Calculated properties

| Crystal | Space group | System | Functional | Remark | Result | experimental value |
|---|---|---|---|---|---|---|
| Hf5B6 | Cmmm | - | DFT-r2SCAN | - | highest zone-centre line's slope with pressure 4.68 cm⁻¹ per GPa; highest zone-centre line's Grüneisen parameter 1.35; highest Raman-active line's slope with pressure 4.68 cm⁻¹ per GPa; least Grüneisen parameter of a zone-centre line above 50 cm⁻¹ 0.97; bulk modulus under hydrostatic pressure 213 GPa; highest vibration at Γ, without the longitudinal shift 736 cm⁻¹ | - |
| ferberite (FeWO4) | P2/c | - | Meep, on r2SCAN+U with the gap of HSE06 | - | wire-grid extinction ratio at 365 nm 2.0 dB; wire-grid transmittance at 365 nm 93 % | - |
| orthorhombic ZnGeN2 | - | - | r2SCAN+D4 | - | density 6.10 g/cm³; energy above competing phases -236 meV/atom | - |
| intermetallic Sr2Zn7Al | No. 115 | - | DFT-r2SCAN | - | formation energy -0.26 eV/atom | - |
| Ni2Ga | P63/mmc | (10-13) surface, no spin | DFT-r2SCAN | - | work function 4.67 eV | - |
| Sr2AgIn3 | P3m1 | - | DFT-r2SCAN | - | bulk modulus 37 GPa | - |
| PrRhIn4 | Cmcm | - | r2SCAN+rVV10, with independent particles | - | film's extinction coefficient k at 193 nm 2.17; film's refractive index n at 193 nm 1.02 | - |
| Pt7Cu | Fm-3m | - | DFT-r2SCAN | - | bulk modulus 261 GPa | - |
| AlHf2C MAX phase | - | - | r2SCAN with the coupling to phonons | - | Sommerfeld coefficient γ in r2SCAN 3.18 mJ/(mol K²) | - |
| beta-Mg3As2 | - | - | r2SCANh | - | formation energy -0.79 eV/atom | Mg3As2 (phase not stated): formation enthalpy -0.77 eV/atom (298 K) |
| delafossite AgFeO2 | R-3m | - | r2SCAN+U+rVV10 | - | volume 12.3 Å³/atom | volume 12.39 Å³/atom (diffraction) |
| rubidium calcium silver telluride RbCaAg2Te4 | No. 107 | - | DFT-r2SCAN | - | density 5.82 g/cm³; energy above competing phases 39 meV/atom; cohesive energy 2.98 eV/atom; states at Fermi level 0.24 per eV per atom | - |
| BiAsTe3 | No. 11 | - | optB86b-vdW | - | density 6.76 g/cm³; energy above competing phases 49 meV/atom | - |
| KNbS5 | P21/c | - | r2SCANh, of the electrons alone, at long wavelengths | - | birefringence 0.619; refractive index 2.324 | - |
| V6C2N(11-22) slab | No. 162 | - | DFT-r2SCAN | - | work function 3.10 eV | - |
| Na3TeF | Pm-3m | temperature: 900, bands: hse06, carriers: holes, doping: 19 | phonons at Γ and the response to a field (r2SCAN+rVV10) | - | static permittivity, as AMSET was given it 8.8; polar phonon's effective energy 30 meV | - |
| ordered Mg0.5Cd0.5Se | No. 122 | - | r2SCAN+rVV10 | - | net magnetic moment 0.00 μB/atom | - |
| K2TeO3 | No. 147 | - | G0W0 with the Bethe-Salpeter equation (from r2SCAN) | estimated for the indirect exciton, with the direct one at 4.78 eV | calculated optical gap by G0W0 and the Bethe-Salpeter equation 4.55 eV | - |
| silver telluride AgTe2 | No. 205 | - | Boltzmann equation in r2SCAN | - | share of the lattice thermal conductivity that is tunnelling between modes at 300 K by the Boltzmann equation in r2SCAN 19.80 %; mean width of the phonons, as a share of their frequency, at 300 K by the Boltzmann equation in r2SCAN 6.95 % | - |
| lanthanum gold oxide La3AuO | No. 62 | - | Boltzmann equation in the hybrid HSE06 | without scattering by electrons; metallic, and in good metals electrons carry most of the heat; the lattice part leaves out scattering by electrons, so may be too high | ratio of the best direction's lattice thermal conductivity to the worst's at 300 K by the Boltzmann equation in HSE06 1.08; lattice thermal conductivity in its worst direction at 300 K by the Boltzmann equation in HSE06 1.50 W/(m K); mean lattice thermal conductivity in HSE06 at 300 K 1.57 W/(m K) | - |
| intermetallic CaCu3Ga2 | No. 65 | - | r2SCAN, for the best-conducting or the mean polarisation | above a zero of ε1 at 2.15 eV that is too damped to count | energy of the lowest plasmon for the best-conducting or the mean polarisation 13.41 eV | - |
| copper aluminum tin sulfide CuAlSnS4 | No. 91 | - | r2SCAN+rVV10 | - | volume 18.8 Å³/atom | - |
| rock-salt NaCl | - | - | r2SCAN+rVV10 | - | net magnetic moment 0.00 μB/atom | - |
| mercury scandium oxide HgSc2O4 | No. 12 | (001) face | DFT-r2SCAN | - | ionization energy 6.68 eV | - |